Calculated properties

According to PET-OMAD-S (machine-learned potential), monoclinic Nb$_{2}$Mo$_{4}$IrPt in Pm, No. 6 (uniaxial [010] strain of -1.6%) has a volume of 15.6 Å³/atom. At the PBEsol+D3(BJ) level, Ag2CuSn in P3m1 (at 2.5 GPa) (remark: doubtful: the k-mesh, or the interpolation on it, may be too coarse) shows a density of states within about 0.2 eV of the Fermi level of 0.346 states/eV per atom and a mean Fermi velocity of 9.232 10⁵ m/s. According to AM05, tetragonal ordered Zr$_{0.5}$Hf$_{0.5}$O$_{2}$ in P-4m2, No. 115 ((001)-plane biaxial strain: +2%, cell clamped out of plane) has an energy relative to the unstrained cell of 15.36 meV/atom and a mean in-plane stress, positive in tension of 11.02 GPa. At the revPBE level, triclinic ScInSiGeO$_{7}$ in P1, No. 1 shows a hole mass (harmonic mean over directions) of 2.148 m_e. According to DFT-PBEsol, rhombohedral In$_{2}$Al$_{3}$NSb$_{4}$ in R3m, No. 160 has a volume of 27.2 Å³/atom. According to HSEsol, anatase titanium(IV) oxide in I4$_{1}$/amd, No. 141 has a calculated band gap of 3.54 eV. In the lab, it shows a band gap of 3.2 eV (anatase, bulk). At the PBE+D3(BJ) level, rhombohedral Cd$_{2}$PCl in R3m, No. 160 (cell parameters taken from Cd$_{2}$AsCl) shows an elastic constant C44 of 6.66 GPa and a Poisson's ratio (Hill average) of 0.327. According to PET-MAD-S 1.6 (machine-learned potential), hexagonal Y$_{2}$AlAs$_{3}$ in P-6m2, No. 187 has an elastic constant C11 of 138.0 GPa, an elastic constant C12 of 41.96 GPa, an elastic constant C13 of 36.64 GPa, an elastic constant C33 of 184.1 GPa and an elastic constant C44 of -171.0 GPa. According to DFT-PBE, Ge2SSe in R-3m (at 6 GPa) has a volume of 19.6 Å³/atom. At the PBE+D3(BJ) level, trigonal TaWS$_{3}$Se in P3m1, No. 156 (under biaxial strain of +1% in the (0001) plane) shows a calculated band gap of 0.00 eV. According to DFT-PBE, tetragonal HfTiZr$_{2}$O$_{8}$ in I-42m, No. 121 (under biaxial strain of -1.5% in the (110) plane) has a volume of 11.1 Å³/atom. At the PBE0 level, GeSi3 in Cm (+1% uniaxial strain along [001]) shows a calculated smallest direct gap of 1.649 eV. At the DFT-PBE level, Ti3Co2NiSi3 in Amm2 (+1.5% biaxial strain in the (001) plane) shows a longest distance from Ti to its first shell of neighbours of 3.148 Å and a strain normal to the (001) plane of -1.111 %. According to MACE-MPA-0 (machine-learned potential), hexagonal Ba$_{3}$SnTa$_{2}$O$_{9}$ in P6$_{3}$/mmc, No. 194 has a lowest optical phonon at the zone centre (negative if imaginary) of -119.7 cm⁻¹. At the DFT-PBEsol level, tetragonal PtAu in P4/mmm, No. 123 (under biaxial strain of -1% in the (110) plane) shows a strain normal to the (110) plane of 1.635 %. At the PET-OMat-S (machine-learned potential) level, WCu in P4/nmm shows a volume of 14.3 Å³/atom. According to PET-OMat-S+D3(BJ) (machine-learned potential), a 2D sheet of ordered In$_{0.5}$Ga$_{0.5}$Se (uniaxial ε = -1% along the shortest lattice translation) has a lowest optical phonon at the zone centre (negative if imaginary) of 41.38 cm⁻¹. According to DFT-r2SCAN, monoclinic AgCu$_{2}$Sn in Pm, No. 6 (uniaxial [001] strain of +2.4%) has a volume of 15.9 Å³/atom. At the DFT-r2SCAN level, tetragonal KCu$_{4}$S$_{3}$ in P4/mmm, No. 123 shows a formation energy of -0.54 eV/atom. According to DFT-PBE, cubic NiMo in Pm-3m, No. 221 has a density of states within about 0.2 eV of the Fermi level of 1.610 states/eV per atom and a mean Fermi velocity of 3.245 10⁵ m/s. According to PET-OMat-S (machine-learned potential), orthorhombic TiTaNb$_{2}$Rh$_{4}$ in Amm2, No. 38 has a lowest optical phonon at the zone centre (negative if imaginary) of 94.48 cm⁻¹. According to DFT-PBE, trigonal TiMoN$_{2}$ in P3m1, No. 156 has a volume of 12.0 Å³/atom. According to HSE06@PBE, rhombohedral sodium acid fluoride in R-3m, No. 166 (uniaxial [0001] strain of -3.6%) has a calculated smallest direct gap of 8.979 eV. At the DFT-HSE06 level, orthorhombic ordered In$_{0.5}$Ga$_{0.5}$Sb in C222, No. 21 shows a calculated band gap of 0.00 eV. Experiment gives In0.5Ga0.5Sb (alloy, F-43m) a band gap of 0.34 eV. At the EAM (force field) level, tetragonal Fe$_{2}$PtNi$_{5}$ in P4/mmm, No. 123 (uniaxial [001] strain of +1%) shows an energy relative to the unstrained cell of 0.287 meV/atom and a uniaxial stress, positive in tension of 0.840 GPa. At the DFT-PBEsol level, 4H-carborundum (initial structure: P63mc, variant 1) (remark: doubtful: it includes the strain energy of another functional's geometry) shows a formation energy of -0.27 eV/atom. Experiment gives it a formation enthalpy of -66.6 kJ/mol (4H). According to PET-OMAD-S (machine-learned potential), monoclinic In$_{2}$Ga$_{2}$As$_{3}$Sb in Cm, No. 8 ((001)-plane biaxial strain: -4.5%, cell clamped out of plane) has an energy relative to the unstrained cell of 45.55 meV/atom and a mean in-plane stress, positive in tension of -6.686 GPa. At the DFT-PBEsol level, trigonal tin(IV) oxide in P3$_{1}$21, No. 152 shows a volume of 16.5 Å³/atom. Experiment gives SnO2 (P42/mnm) a volume of 11.92 Å³/atom (diffraction). According to rev-vdW-DF2, orthorhombic ordered SnSe$_{0.5}$Te$_{1.5}$ in Imm2, No. 44 (cell parameters taken from Mo$_{2}$SeTe$_{3}$) has a density of states within about 0.4 eV of the Fermi level of 0.614 states/eV per atom. According to DFT-r2SCAN, BiNiO2F2 in C2/c has a magnetic moment of 0.50 μB/atom. According to DFT-PBE, monoclinic diniobium pentoxide in P2/m, No. 10 (remark: doubtful: it includes the strain energy of another functional's geometry) has a formation energy of -2.69 eV/atom. In the lab, it shows a formation enthalpy of -454 kcal/mol (high-temperature form, 298 K). At the HSEsol level, a 2D sheet of ordered InSe$_{0.5}$S$_{0.5}$ shows a calculated band gap of 2.31 eV.